Computed values

Compound & Symmetry & System & experiment & Theory & Volume per atom [Å^3/atom] \\
\hline
La$_5$Sn$_3$I & P6$_3$/mcm & - & volume 31.45 Å³/atom (diffraction) & GGA-PBE & 32.9 \\
Sr$_3$Au & R-3 & - & - & r2SCAN meta-GGA & 46.4 \\
LaF3 & P63/m & - & LaF3 (P-3c1): volume 13.80 Å³/atom (diffraction) & r2SCAN meta-GGA & 16.5 \\
K$_5$Co$_3$O$_8$ & I-4 & - & - & r2SCAN+U & 17.4 \\
ordered Ga$_{0.5}$Al$_{0.5}$P & Pmn2$_1$ & - & - & r2SCANh & 21.4 \\
Ti$_3$IrH$_3$ & Pm-3n & - & - & r2SCAN meta-GGA & 9.9 \\
CuIrS$_4$ & P2$_1$/c & ISPIN = 1 & - & r2SCAN meta-GGA & 15.8 \\
Hf2Au & I4/mmm & - & volume 20.19 Å³/atom (diffraction) & GGA-PBE & 20.6 \\
FeNbO4 & I-4m2 & - & FeNbO4 (P2/c): volume 10.82 Å³/atom (diffraction) & r2SCAN+rVV10 & 12.2 \\
potassium vanadium trifluoride & C222$_1$ & - & KVF3 (Pm-3m): volume 14.10 Å³/atom (diffraction) & r2SCAN+U & 14.7 \\
Ti$_5$Nb$_8$ & I4/m & - & - & GGA-PBE & 17.7 \\
LuAgMo$_2$O$_8$ & I-4 & - & - & r2SCANh & 12.5 \\
β-cadmium indium selenide & I-4 & - & - & r2SCAN meta-GGA & 29.4 \\
IrTeCl & P2/m & - & - & r2SCAN+rVV10 & 23.4 \\
RbLu(O$_2$)$_2$ & I-42d & - & - & r2SCAN meta-GGA & 15.6 \\
Pr2ZnO4 & C2/m & - & - & r2SCAN meta-GGA & 15.6 \\